crystal & space group & system & observed & theory & remark & result \\
\hline
orthorhombic InCu$_{4}$La & #65 & - & - & WC & - & calculated band gap E$_{g}$ 0.00 eV \\
orthorhombic Pb$_{2}$CaTe$_{3}$ & #71 & -0.5% uniaxial strain along [010] & - & DFT-r2SCAN & - & maximum first-shell bond length around calcium 3.230 Å; mean ε$_{trans}$ 0.037 % \\
Cr4SbP7 & P1 & at 10 GPa & - & DFT-r2SCAN & - & cell parameter a 4.390 Å; cell length b 6.048 Å; lattice parameter c 6.377 Å; density 5.906 g/cc; mean nearest-neighbour distance 2.297 Å; smallest first-neighbour distance of antimony 2.326 Å \\
orthorhombic Mo$_{2}$W$_{3}$Ta$_{3}$ & #71 & - & - & DFT-r2SCAN & - & density of states within about 0.2 eV of the Fermi energy 0.469 states/eV per atom \\
Fe2PtNi3 & P4/mmm & - & - & DFT-PBEsol & - & density of states within about 0.2 eV of the Fermi energy 1.057 states/eV per atom; spin polarization around the Fermi energy -51.29 %; largest on-site spin moment 2.655 μ_B \\
tetragonal PtW$_{8}$ & #139 & at 12 GPa & - & PET-OMat-S (machine-learned potential) & - & volume 15.5 Å3/atom \\
cubic AlPdZrLi & #215 & - & - & DFT-r2SCAN & - & cell parameter a 6.363 Å; density 5.970 g/cc; mean nearest-neighbour distance 2.743 Å \\
stannite Cu2HgGeS4 & I-42m & +1% biaxial strain in the (100) plane & - & DFT-r2SCAN & - & ΔE vs. the undeformed cell 0.982 meV/atom; mean in-plane normal stress in the tension-positive convention 0.787 GPa \\
triclinic C$_{12}$H$_{8}$N$_{2}$Se$_{4}$ & #2 & - & - & HSE06+D3(BJ) & - & electron band mass 0.52 m_0 \\
rhombohedral SiSb & #160 & - & - & rVV10 & - & C$_{33}$ 29.65 GPa; C$_{44}$ 12.17 GPa; VRH Poisson's ratio 0.239 \\
tetragonal Cd$_{2}$AgPt$_{3}$ & #123 & - & - & optB88-vdW & - & density of states within about 0.2 eV of the Fermi energy 0.327 states/eV per atom \\
tetragonal Cu$_{2}$GdO$_{4}$ & #88 & - & - & MACE-MPA-0 (machine-learned potential) & without LO-TO splitting & highest Γ-point phonon frequency 569 1/cm \\
cubic Li$_{6}$PSe$_{5}$Cl & #216 & - & - & DFT-PBEsol & - & calculated band gap E$_{g}$ 0.99 eV \\
monoclinic CBr$_{3}$F$_{3}$Si & #12 & - & - & rVV10 & - & direction-averaged hole mass m$_{h}$ (harmonic mean) 1.686 m_0; G$_{Hill}$ 3.51 GPa; VRH-averaged elastic modulus E 9.40 GPa; VRH Poisson's ratio 0.339 \\
trigonal Pt$_{3}$Nb$_{2}$ & #156 & at 12 GPa & - & DFT-PBEsol & - & volume 15.2 Å3/atom \\
tetragonal dimolybdenum nitride & - & - & volume = 11.76 Å³/atom (diffraction) & DFT-PBEsol & - & volume 11.7 Å3/atom \\